DFT results

Task: estimate the HSEsol result for orthorhombic Hf1 N1 Ti1 (Cmmm, orthorhombic).
Answer: volume per atom 13.4 Å³ per atom

Q: What does r²SCAN give for K3RbBr4 (Cmmm)?
A: The volume per atom is 37.5 Å³ per atom.

Q: What does LDA give for rhombohedral ordered In0.8Ga0.2As0.8Sb0.2 (R3m, rhombohedral)?
A: The volume per atom is 27.6 Å³ per atom.

Task: estimate the SevenNet-l3i5+D3(BJ) (machine-learned potential) result for monoclinic ordered Bi2Se1.5S0.5Te (Pm, monoclinic).
Answer: volume per atom 29.8 Å³ per atom

Q: What does GFN1-xTB (tight binding) give for monoclinic Al3 As1 B1 P3 (Pm, monoclinic)?
A: The volume per atom is 19.0 Å³ per atom.

Task: estimate the AM05 result for rhombohedral hafnium(IV) nitride (Hf3N4) (R-3m, rhombohedral).
Answer: volume per atom 11.8 Å³ per atom
In the lab, Hf3N4 (I-43d) shows a volume of 10.75 Å³/atom (diffraction).

Task: estimate the HSE06 result for rhombohedral Na1 S1 Se1 Y1 (R3m, rhombohedral).
Answer: volume per atom 24.1 Å³ per atom

Task: estimate the GFN1-xTB (tight binding) result for orthorhombic ordered Si0.5Ge0.5 (Pmma, orthorhombic).
Answer: volume per atom 23.1 Å³ per atom

Task: estimate the rigid-ion Morse (force field) result for Ba4CaO5 (I4/m).
Answer: volume per atom 19.3 Å³ per atom

Task: estimate the PET-OMat-S (machine-learned potential) result for monoclinic Al3 Ca1 Ge1 (Cm, monoclinic) (remark: doubtful).
Answer: volume per atom 20.7 Å³ per atom

Task: estimate the LAK result for trigonal P1 Rb1 Sn1 (P3m1, trigonal).
Answer: volume per atom 32.8 Å³ per atom

Task: estimate the AM05 result for tetragonal In1 P1 Pd5 (P4/mmm, tetragonal).
Answer: volume per atom 15.1 Å³ per atom

Q: What does HSE06 give for rhombohedral Sb (R-3m)?
A: The volume per atom is 31.1 Å³ per atom.
Measurements on it find a volume of 30.14 Å³/atom (diffraction).

Task: estimate the r²SCAN+rVV10 result for orthorhombic tin monoxide (SnO) (Pmn2_1, orthorhombic).
Answer: volume per atom 19.0 Å³ per atom
Measurements on SnO (P4/nmm) find a volume of 17.48 Å³/atom (diffraction).

Q: What does HSEsol+SOC give for orthorhombic Ba2 Co1 Fe1 Mn2 P4 (C222, orthorhombic) (at 3 GPa)?
A: The volume per atom is 16.6 Å³ per atom.

Q: What does PET-MAD-S 1.6 (machine-learned potential) give for tetragonal Au2 Ca1 Mg1 (P4/mmm, tetragonal)?
A: The volume per atom is 20.6 Å³ per atom.

Q: What does SevenNet-l3i5 (machine-learned potential) give for monoclinic Ni5 Si1 (C2/m, monoclinic)?
A: The volume per atom is 10.7 Å³ per atom.

Task: estimate the PBEsol result for trigonal As1 Ga2 In2 N3 (P3m1, trigonal).
Answer: volume per atom 16.0 Å³ per atom

Q: What does PET-MAD-S 1.6+D3(BJ) (machine-learned potential) give for orthorhombic Cd1 Hg2 Te3 (Cmc2_1, orthorhombic)?
A: The volume per atom is 34.8 Å³ per atom.

Task: estimate the HSE06 result for tetragonal Ni1 Ti2 (I4/mmm, tetragonal) (-1.2% biaxial strain in the (001) plane).
Answer: volume per atom 14.3 Å³ per atom
In the lab, unstrained Ni1 Ti2 (Fd-3m) shows a volume of 14.94 Å³/atom (diffraction).

Task: estimate the vdW-DF3-opt2 result for tetragonal Ga2 Y1 Zn2 (I4/mmm, tetragonal) (at 3 GPa).
Answer: volume per atom 17.2 Å³ per atom

Task: estimate the r²SCAN result for tetragonal Al2 Cu1 Ti1 (P4/mmm, tetragonal).
Answer: volume per atom 14.4 Å³ per atom

Task: estimate the OFR2 result for rhombohedral Hg1 Pb3 S1 Te3 (R3m, rhombohedral).
Answer: volume per atom 39.3 Å³ per atom

Q: What does AM05 give for rhombohedral ordered Cd0.2Hg0.6Zn0.2S (R3m, rhombohedral)?
A: The volume per atom is 24.3 Å³ per atom.

Q: What does AM05 give for orthorhombic Hf2 Mo1 Si6 (C222, orthorhombic)?
A: The volume per atom is 14.7 Å³ per atom.

Q: What does MACE-MPA-0 (machine-learned potential) give for orthorhombic Al1 Ru7 (Fmm2, orthorhombic)?
A: The volume per atom is 14.0 Å³ per atom.

Task: estimate the r²SCAN result for tetragonal Ag2 Mg1 Se4 Zr1 (I-42m, tetragonal).
Answer: volume per atom 27.4 Å³ per atom

Task: estimate the r²SCAN result for cubic Cs3 F1 O4 S1 (P-43m, cubic).
Answer: volume per atom 23.2 Å³ per atom

Task: estimate the HSE06 result for hexagonal silver copper sulfide (AgCuS) (P6_3/mmc, hexagonal).
Answer: volume per atom 16.8 Å³ per atom
Experimentally, AgCuS (Pmc21) has a volume of 17.58 Å³/atom (13 K, diffraction).

Q: What does HSE06+D3(BJ) give for monoclinic ordered GaI0.5Br1.5 (Cm, monoclinic)?
A: The volume per atom is 33.6 Å³ per atom.

Task: estimate the PET-OMat-S (machine-learned potential) result for orthorhombic Mo1 Pt3 (Pmmn, orthorhombic) (-0.8% biaxial strain in the (100) plane).
Answer: volume per atom 15.3 Å³ per atom

Q: What does BEEF-vdW give for rhombohedral C7 Si4 Ti3 (R3m, rhombohedral) (+2% biaxial strain in the (10-10) plane)?
A: The volume per atom is 12.0 Å³ per atom.